We ran HSE06+D3(BJ)-ATM on a neutral oxygen-site vacancy in hafnium silicate [I4_1/amd] (simulation box of 36 atoms) and found that its calculated widest band gap in the vicinity of the Fermi level is 4.230 eV and its calculated HOMO-LUMO gap is 4.230 eV. Measurements on undoped HfSiO4 (amorphous) find a band gap of 6.0 eV.
When a neutral iodine-site vacancy in Ag2Br2INa [P3m1] (simulation box of 24 atoms) is calculated with DFT (PBEsol) (remark: doubtful: the moment doesn't fit the electron count, so bands are partly filled on this k-mesh), the calculated widest band gap in the vicinity of the Fermi level is 0.871 eV and the calculated HOMO-LUMO gap is 0.000 eV.
We ran r2SCAN meta-GGA on an aluminum substitutional on cadmium in cadmium metastannate [R32] (1 in every 6 substituted) (remark: doubtful) and found that its calculated widest band gap in the vicinity of the Fermi level is 0.890 eV. Experiment gives undoped CdSnO3 (Pnma) a band gap of 3.0 eV (powder).
We ran AM05 on a neutral potassium-site vacancy (8-fold site) in potassium monofluorophosphate [Pnma] (simulation box of 28 atoms) (remark: doubtful: the moment doesn't fit the electron count, so bands are partly filled on this k-mesh) and found that its calculated widest band gap in the vicinity of the Fermi level is 4.927 eV and its calculated HOMO-LUMO gap is 0.000 eV.
When a neutral Te vacancy (next to 3 Ga) in a sheet of InGaTe2 (36-atom cell) is calculated with HSE06@PBE, the calculated widest band gap in the vicinity of the Fermi level is 0.768 eV and the calculated HOMO-LUMO gap is 0.768 eV.
We ran rev-vdW-DF2 on In substituting for W in WMoS3Te [P3m1] (1 in 4) (remark: doubtful) and found that its calculated widest band gap in the vicinity of the Fermi level is 0.369 eV.
We ran r2SCAN+D3(BJ) on CuPt-ordered InGaP2 [R3m] and found that its calculated widest band gap in the vicinity of the Fermi level is 1.151 eV and its calculated HOMO-LUMO gap is 1.151 eV. In experiments on it, the band gap is 1.85 eV (CuPt-ordered, 298 K, ordered alloy, smallest gap observed).
When SnSSe [P3m1] is calculated with PBE+D3(BJ), the calculated widest band gap in the vicinity of the Fermi level is 0.503 eV and the calculated HOMO-LUMO gap is 0.503 eV. Measurements on SnSSe (alloy, P-3m1) find a band gap of 1.59 eV (nanostructure, diffuse reflectance).